{"formula": "Hf2Ge", "sg": "I4/mcm, no. 140", "xc": "r2SCAN", "mean density of states in a window of roughly ±0.2 eV centred on EF [states/eV per atom]": 0.322}
{"formula": "TiSi (titanium monosilicide)", "sg": "Cmmm, no. 65", "case": "[010], [001] shear strain component = +2.25%", "xc": "LDA", "mean density of states in a window of roughly ±0.2 eV centred on EF [states/eV per atom]": 0.533, "average Fermi velocity [10⁵ m/s]": 4.518, "energy relative to the unstrained structure [meV per atom]": 0.035, "shear stress [GPa]": 0.135}
{"formula": "Hf2Co3Pt3B2", "sg": "P4mm, no. 99", "case": "fixed Hf2Rh3Pt3B2 cell", "xc": "r2SCAN", "remark": "doubtful", "mean density of states in a window of roughly ±0.2 eV centred on EF [states/eV per atom]": 0.535, "degree of spin polarisation around EF [%]": -31.93}
{"formula": "hexagonal nickel(II) selenide", "case": "under 2.5 GPa", "xc": "LDA", "mean density of states in a window of roughly ±0.2 eV centred on EF [states/eV per atom]": 0.593, "average Fermi velocity [10⁵ m/s]": 4.393}
{"formula": "bcc thallium metal", "xc": "rev-vdW-DF2", "mean density of states in a window of roughly ±0.2 eV centred on EF [states/eV per atom]": 0.492, "polycrystalline shear modulus in the Voigt-Reuss-Hill approximation [GPa]": 7.07, "Young's modulus (Voigt–Reuss–Hill average) [GPa]": 19.69, "single-crystal elastic constant C11 [GPa]": 34.81, "single-crystal elastic constant C12 [GPa]": 28.31, "single-crystal elastic constant C44 [GPa]": 11.82, "observed": "C11 43 GPa (at 523 K, by inelastic neutron scattering), C12 39 GPa (at 523 K, by inelastic neutron scattering), C44 12 GPa (at 523 K, by inelastic neutron scattering); Tl (P63/mmc): shear modulus 2.67 GPa, Young's modulus 7.94 GPa (293 K, annealed)"}
{"formula": "MoN (molybdenum mononitride)", "sg": "P63/mmc, no. 194", "xc": "PBE", "mean density of states in a window of roughly ±0.2 eV centred on EF [states/eV per atom]": 0.399, "total energy with respect to the P63mc structure [meV per atom]": 11.37}
{"formula": "HfZrNbS6", "sg": "P3m1", "xc": "r2SCAN", "mean density of states in a window of roughly ±0.2 eV centred on EF [states/eV per atom]": 0.280}
{"formula": "CdSiS2", "sg": "P-6m2, no. 187", "xc": "rev-vdW-DF2", "mean density of states in a window of roughly ±0.2 eV centred on EF [states/eV per atom]": 0.194}
{"formula": "ZrTe2", "case": "sheet", "xc": "PBEsol", "mean density of states in a window of roughly ±0.2 eV centred on EF [states/eV per atom]": 0.331}
{"formula": "CoNiSi2", "sg": "Pmn21, no. 31", "case": "under biaxial strain of +1% in the (001) plane", "xc": "PBEsol", "mean density of states in a window of roughly ±0.2 eV centred on EF [states/eV per atom]": 0.335, "energy relative to the unstrained structure [meV per atom]": 2.339, "mean in-plane stress (negative in compression) [GPa]": 3.306}
{"formula": "HgPBr", "sg": "Cm, no. 8", "case": "under biaxial strain of -1.5% in the (001) plane", "xc": "PBE+D3(BJ)", "mean density of states in a window of roughly ±0.2 eV centred on EF [states/eV per atom]": 0.144, "energy relative to the unstrained structure [meV per atom]": 4.168, "mean in-plane stress (negative in compression) [GPa]": -1.592}
{"formula": "NbW", "sg": "R-3m, no. 166", "xc": "PW91", "mean density of states in a window of roughly ±0.2 eV centred on EF [states/eV per atom]": 0.881}